r2SCAN+rVV10 gives Ca2YTe3 (P4/nmm) a volume of 30.7 Å³ per atom.

DFT-r2SCAN predicts that Be$_2$SiP$_2$Se (I$\bar{4}$m2, No. 119) has a volume of 16.8 Å³ per atom.

DFT-r2SCAN gives BiSc$_4$Si$_2$O$_4$ (I4/mmm, No. 139) a volume of 16.0 Å³ per atom.

DFT-r2SCAN predicts that Cs$_3$Bi$_2$V$_3$O$_{12}$ (Cc, No. 9) has a volume of 18.0 Å³ per atom.

r2SCAN+U predicts that KBa7Fe2Ti3Nb3O24 (R3m) has a volume of 13.2 Å³ per atom.

Experiment gives PtTl2 (I4/mcm) a volume of 21.58 Å³/atom (diffraction). DFT-r2SCAN predicts that PtTl$_2$ (I4/mcm, No. 140) has a volume of 22.6 Å³ per atom.

DFT-r2SCAN predicts that Mg$_2$HfTiO$_6$ (R3, No. 146) has a volume of 10.8 Å³ per atom.

DFT-PBEsol gives Nb$_3$C$_2$Se (P6$_3$/mmc, No. 194) a volume of 12.9 Å³ per atom.